Calculated properties

## CdS2O7 (cadmium disulfate) (space group P-1, No. 2)
r2SCAN meta-GGA results
shear modulus: 11.1 GPa
Young's modulus: 26 GPa

## GdRuOs (space group Imma)
r2SCAN meta-GGA results
shear modulus: 30 GPa
Young's modulus: 85 GPa

## Y2Ni3Rh (space group R-3m, No. 166)
r2SCAN meta-GGA results
shear modulus: 46.4 GPa
Young's modulus: 125 GPa

## WCoGe (space group Pnma)
r2SCAN meta-GGA results
shear modulus: 86 GPa
Young's modulus: 230 GPa

## V2BeB2 (space group Immm, No. 71)
r2SCAN meta-GGA results
shear modulus: 229 GPa
Young's modulus: 528 GPa

## Sc2Mg3Zn7 (space group P-3m1, No. 164)
r2SCAN meta-GGA results
shear modulus: 42 GPa
Young's modulus: 105 GPa

## Ti4Cu2Al3B10 (space group Cmmm, No. 65), treated as non-magnetic
r2SCAN meta-GGA results
shear modulus: 161 GPa
Young's modulus: 383 GPa

## Li4Mg3B2 (space group P-6m2, No. 187), treated as non-magnetic
r2SCAN meta-GGA results
shear modulus: 16 GPa
Young's modulus: 41 GPa

## GdCuAl3 (space group I4mm, No. 107)
r2SCAN meta-GGA results
shear modulus: 55 GPa
Young's modulus: 138 GPa

## Th3TlN (space group Pm-3m, No. 221)
r2SCAN meta-GGA results
shear modulus: 45 GPa
Young's modulus: 117 GPa

## NaB3CN2 (space group Pm, No. 6), treated as non-magnetic
r2SCAN meta-GGA results
shear modulus: 70 GPa
Young's modulus: 174 GPa

## PdPtS2 (space group Pmmm, No. 47), treated as non-magnetic
r2SCAN meta-GGA results
shear modulus: 28 GPa
Young's modulus: 79 GPa

## Si2ON2 (disilicon dinitride oxide) (space group Cmc21, No. 36)
r2SCAN meta-GGA results
shear modulus: 101.8 GPa
Young's modulus: 244 GPa
experiment: shear modulus 90.6 GPa (polycrystal, 100% dense, ultrasonic pulse-echo overlap and resonance), Young's modulus 216.5 GPa (polycrystal, 100% dense, ultrasonic pulse-echo overlap and resonance)

## D023 MgAg3
r2SCAN meta-GGA results
shear modulus: 33 GPa
Young's modulus: 89 GPa

## V2MoN3 (space group R-3m, No. 166)
DFT (PBE) results
shear modulus: 240 GPa
Young's modulus: 582 GPa

## GdZnSn2 (space group P4/nmm)
r2SCAN meta-GGA results
shear modulus: 35 GPa
Young's modulus: 89 GPa

## Rb2CuPdCl5 (space group P4/mmm)
r2SCAN meta-GGA results
shear modulus: 12 GPa
Young's modulus: 31 GPa

## SrZnO2 (space group Pnma)
r2SCAN meta-GGA results
shear modulus: 55 GPa
Young's modulus: 139 GPa

## PbB6O4N4 (space group C2, No. 5)
r2SCAN meta-GGA results
shear modulus: 41 GPa
Young's modulus: 107 GPa

## MoRePt2 (space group Pmm2)
r2SCAN meta-GGA results
shear modulus: 147.3 GPa
Young's modulus: 384 GPa

## Th2Ti2Sn2O3 (space group I4/mmm, No. 139)
r2SCAN meta-GGA results
shear modulus: 38 GPa
Young's modulus: 104 GPa

## Ti3W2Mo4C9 (space group R-3m, No. 166)
r2SCAN meta-GGA results
shear modulus: 242.5 GPa
Young's modulus: 587 GPa

## TiNi2Si2 (space group I4/mmm)
r2SCAN meta-GGA results
shear modulus: 71 GPa
Young's modulus: 188 GPa

## LuMgSn (space group I4/mmm, No. 139)
r2SCAN meta-GGA results
shear modulus: 42 GPa
Young's modulus: 104 GPa